Simulation summary

At the LDA level, antifluorite disodium sulfide (Fm-3m, No. 225) ((110) biaxial strain, ε = +3%) shows an energy relative to the unstrained cell of 8.042 meV/atom and a mean in-plane stress, positive in tension of 1.838 GPa.
At the GGA-PBEsol level, tetragonal tantalum monophosphide (I41md, No. 109) (P = 8 GPa) shows an elastic constant C44 of 123.4 GPa, a Poisson's ratio (Hill average) of 0.281, a longitudinal speed of sound in a polycrystal of 6.009 km/s, a transverse speed of sound in a polycrystal of 3.318 km/s and an elastic Debye temperature of 446.8 K.
According to GGA-PBEsol, PtCuAl4 (I422) has a resistivity times mean free path, ρλ (along c) of 10.30 10⁻¹⁶ Ω m².
At the GGA-PBEsol level, rocksalt magnesium monosulfide (Fm-3m, No. 225) shows a volume of 17.4 Å³/atom. Measurements on it find a volume of 17.61 Å³/atom (diffraction).